Calculated properties

wolfram [P6/mmm, hexagonal]; DFT (PBEsol); volume 16.1 Å^3/atom [measured: W (Im-3m): volume = 15.85 Å³/atom (298 K, diffraction)]
Mn2CoIn [F-43m, cubic], -1.5% biaxial strain in the (111) plane; r2SCAN+rVV10 (remark: not the ground state); DOS within ~0.2 eV of E_F 0.606 states/eV per atom; mean carrier speed at the Fermi energy 3.634 10⁵ m/s; spin polarization near the Fermi level -33.10 %; maximum local spin moment 3.740 μ_B; E_strained − E_unstrained 4.232 meV atom⁻¹; avg. in-plane stress (+ = tension) -3.618 GPa
L12 CrPt3 [Pm-3m], +1.5% biaxial strain in the (001) plane, other dimensions held; PET-OMat-S (machine-learned potential) (remark: without LO-TO splitting); highest phonon wavenumber at q = 0 (without LO–TO splitting) 185 cm⁻¹
Ag2Hg2P2Se5S3 [P1, triclinic]; PET-OMAD-S+D3(BJ) (machine-learned potential); transverse sound velocity v_t of the polycrystalline aggregate 1.706 km/s; θ_D from the mean sound velocity 204.0 K
Sn2GeSiO8 [Imm2, orthorhombic]; DFT (PBEsol); directionally averaged hole effective mass (harmonic mean) 1.366 m_e; Voigt–Reuss–Hill shear modulus 97.64 GPa; polycrystalline Young's modulus (Hill) 253.3 GPa; Voigt-Reuss-Hill Poisson ratio ν_VRH 0.297; isotropic aggregate V_P 7.390 km/s
Sn3PtS4Se2Te2 [P1, triclinic]; rVV10; volume 25.6 Å^3/atom
LiBa2AgBi2 [P-6m2]; PET-OMAD-S+D3(BJ) (machine-learned potential) (remark: without LO-TO splitting); highest phonon wavenumber at q = 0 (without LO–TO splitting) 345 cm⁻¹
SnPtS2Se2 [P-3m1, trigonal], +2% biaxial strain in the (0001) plane, other dimensions held; rVV10; lowest optical phonon frequency at Γ (imaginary shown as negative) 27.32 cm⁻¹